Calculated properties

## tetragonal HfNiSi2 in #129
r2SCAN-L results
heat of formation: -0.55 eV per atom

## monoclinic K2NaTlI4 in #10
DFT-HSE06 results
computed Eg^dir: 4.237 eV

## hexagonal ZrTiNSe in #187
DFT-HSE06 results
mean density of states in a window of roughly ±0.2 eV centred on EF: 0.338 states/eV per atom

## Mg2YSi2 in P4/mmm, +1.6% biaxial strain in the (001) plane
HSEsol results
volume per atom: 20.3 A^3/atom

## orthorhombic LaSbS2F2 in #31
rVV10 results
conduction-band effective mass: 0.56 mₑ

## tetragonal Rb2SrSnTe4 in #121
DFT-r2SCAN results
remark: without LO-TO splitting
highest-frequency Γ mode without LO–TO splitting: 179 1/cm

## trigonal Sn3S2Se4 in #164, ε_biax = +4.5% in the (0001) plane, all other strains zero
DFT (LDA) results
computed Eg^dir: 0.473 eV

## hexagonal RbBaCO3F in #187
SevenNet-0+D3(BJ) (machine-learned potential) results
lowest optical-branch frequency at the BZ center (negative for an imaginary mode): 24.41 1/cm

## orthorhombic LaCoPt2Al2 in #66
PET-OMat-S (machine-learned potential) results
heat of formation: -0.88 eV per atom

## YAlO3 in Pnma, -2.4% biaxial strain in the (001) plane, other dimensions held
PET-MAD-S 1.6 (machine-learned potential) results
strain-induced change in total energy: 17.71 meV/atom
average in-plane stress (σxx + σyy)/2 (tensile > 0): -12.25 GPa

## Rb2PdH6 in Fm-3m, +1.6% uniaxial strain along [110]
DFT-HSE06 results
computed band-gap energy: 4.50 eV

## MnGa2Se4 in I-4, -3.6% biaxial strain in the (001) plane, other dimensions held
DFT-r2SCAN results
lowest optical-branch frequency at the BZ center (negative for an imaginary mode): 74.86 1/cm

## monoclinic GaAlTe3 in #9
r2SCANh+SOC results
volume per atom: 32.4 A^3/atom

## trigonal AlGaN2 in #156, SL with (m, n) = (4, 4)
PET-OMat-S+D3(BJ) (machine-learned potential) results
isotropic average of the lattice thermal conductivity tensor at 300 K: 125.7 W/(m K)
300 K lattice thermal conductivity (LTC) transverse to the c axis: 161.4 W/(m K)
c-axis κ_lat at 300 K: 54.26 W/(m K)
κl,avg (300 K, no isotope scattering): 137.2 W/(m K)

## monoclinic Au4CuIn in #12
DFT-PBEsol results
volume per atom: 16.8 A^3/atom

## orthorhombic ScCu2Au2Sn in #44
PET-MAD-S 1.6 (machine-learned potential) results
heat of formation: -0.31 eV per atom

## Hf6TeSe3 in Amm2
r2SCAN+rVV10 results
heat of formation: -0.98 eV per atom

## rhombohedral Zr2RuAl3 in #166
PET-OMAD-S (machine-learned potential) results
remark: without LO-TO splitting
highest-frequency Γ mode without LO–TO splitting: 457 1/cm

## Ti3Sn in Pm-3m, +0.8% biaxial strain in the (001) plane
DFT-r2SCAN results
lowest optical-branch frequency at the BZ center (negative for an imaginary mode): 156.9 1/cm

## monoclinic Au5Sn in #5
MACE-MPA-0 (machine-learned potential) results
volume per atom: 19.0 A^3/atom
experimental value: Au5Sn (R32): volume 17.88 Å³/atom (diffraction)

## orthorhombic Nb3Ru4Al in #65
SevenNet-0 (machine-learned potential) results
remark: doubtful: it relaxed to a cell whose proportions differ from the given one's by over 8%
bulk modulus K: 224 GPa

## hexagonal CsKLa2O4 in #187
LDA (VWN) results
computed Eg^dir: 3.082 eV

## hexagonal Mo3GaC2 in #194
DFT-PBEsol results
lowest optical-branch frequency at the BZ center (negative for an imaginary mode): 54.16 1/cm

## Ti6CuRu2Zn3 in Cmmm
AM05 results
mean density of states in a window of roughly ±0.4 eV centred on EF: 0.743 states/eV per atom

## wurtzite AlN in P63mc
TM results
computed band-gap energy: 4.27 eV
experimental value: band gap 6.2 eV (wurtzite, 298 K)

## In2Ga2PSb3 in P3m1, -0.8% uniaxial strain along [0001]
PET-OMAD-S (machine-learned potential) results
remark: without LO-TO splitting
highest-frequency Γ mode without LO–TO splitting: 304 1/cm

## rhombohedral Pb3Bi2Se6 in #166
rVV10 results
volume per atom: 30.2 A^3/atom

## Zr3Ti3Sn2P in P-62m, on the lattice of Zr3Ti3Ge2P
DFT-PBEsol results
remark: doubtful
phonon resistivity ρph perpendicular to c at T = 300 K: 81.30 μΩ-cm
phonon contribution to the c-axis resistivity at 300 K: 18.37 μΩ-cm
electron-phonon coupling constant λ: 0.141
conduction-electron mean free path at 300 K: 10.11 nm

## HfFeIrIn in F-43m, +1.2% biaxial strain in the (110) plane
PBEsol+DMFT results
largest persistent d-electron local moment in the paramagnet: 0.583 Bohr magnetons
instantaneous d-shell moment (maximum over sites): 1.818 Bohr magnetons
quasiparticle mass renormalization: 1.844

## orthorhombic ZrTaO4F in #17
DFT-HSE06 results
highest Γ-point phonon frequency of the simulation cell: 924.5 1/cm

## rhombohedral In4Al3PAs6 in #160
TM results
conduction-band effective mass: 0.07 mₑ

## tetragonal ZrTiPt2Cu2In2 in #115
MACE-MPA-0 (machine-learned potential) results
heat of formation: -0.52 eV per atom